{"formula": "argutite (GeO2)", "case": "uniaxial strain ε = -2% along [001]", "xc": "GW (G0W0@HSE06)", "calculated band gap [eV]": 5.03, "experiment": "unstrained GeO2 (rutile, P42/mnm): band gap = 4.68 eV (10 K, optical absorption)"}
{"formula": "trigonal Ag2ScYGe2", "sg": "P3m1", "xc": "SevenNet-l3i5 (machine-learned potential)", "formation energy [eV per atom]": -0.57}